compound & symmetry & case & method & remark & result & observed \\
\hline
CuLiB2C2 & Imm2 & +1.6% uniaxial strain parallel to [001] & PET-OMAD-S (machine-learned potential) & - & strain energy 2.552 meV per atom; uniaxial tensile stress (negative in compression) 6.382 GPa & - \\
trigonal Cr2NaK3O8 & - & - & LDA & doubtful & directional harmonic mean hole mass ⟨1/mh*⟩⁻¹ 4.251 m_e & - \\
CrTi2N3 & P-3m1 & - & SevenNet-0 (machine-learned potential) & - & average volume per atom 10 Å³ per atom & - \\
wurtzite BAs & P63mc & - & PET-OMat-S (machine-learned potential) & - & average volume per atom 14 Å³ per atom & BAs (F-43m): volume 13.63 Å³/atom (diffraction) \\
PbTaSe2 & P-6m2 & - & PET-OMAD-S (machine-learned potential) & - & average volume per atom 24 Å³ per atom & volume 23.96 Å³/atom (diffraction) \\
Sn3V2S8Se2 & P3m1 & biaxial ε∥ = -1.5%, (0001) plane & PBE+D3(BJ) & - & average volume per atom 20 Å³ per atom & - \\
PbCa3Se & Pm-3m & P = 1 GPa & RPBE+D3 & doubtful: differences from other cells or methods may come from unequal k-meshes, smearings or other settings & Voigt–Reuss–Hill shear modulus 23.65 GPa; E_VRH 58.12 GPa; elastic constant C11 91.29 GPa; elastic constant C12 7.93 GPa; elastic constant C44 15.88 GPa; Hill-averaged Poisson ratio 0.229 & - \\
InAuPdZr & P4mm & - & PET-OMat-S (machine-learned potential) & without LO-TO splitting & top zone-centre optical mode 176 1/cm & - \\
SiGe3 & P-4m2 & - & LDA & - & average volume per atom 21 Å³ per atom & - \\
CdPbF4 & P4/mmm & +3% uniaxial strain parallel to [110] & GGA-PBE & - & lattice parameter along the a axis 4.072 angstrom; c 5.771 angstrom; density ρ 6.871 g/cm^3; mean nearest-neighbour distance 2.457 angstrom; minimum first-shell distance around Cd 2.436 angstrom; d_max from Cd to its first coordination shell 2.436 angstrom & - \\
PtRu3 & Pm-3m & - & GGA-PBE & - & average volume per atom 14 Å³ per atom & - \\
CuPt-ordered AlGaAs2 & - & -2.25% strain along [0001], no Poisson relaxation & LDA & without LO-TO splitting & top zone-centre optical mode 379 1/cm & - \\
MoZrO5 & Pm & - & GGA-PBE & - & average volume per atom 14 Å³ per atom & - \\
FeI2 & - & two-dimensional structure, biaxially strained in plane by -1.2% & HSE03 & - & magnetization M 1.3 μB per atom & - \\
Sr3CrN3 & P63/m & +1% uniaxial strain along [1-100] & PET-OMat-S (machine-learned potential) & - & average volume per atom 20 Å³ per atom & - \\
TiSnPb2S6 & Amm2 & - & GGA-PBEsol & - & lattice parameter along the a axis 8.110 angstrom; cell length b 7.281 angstrom; c 9.175 angstrom; density ρ 4.741 g/cm^3; mean nearest-neighbour distance 2.410 angstrom & - \\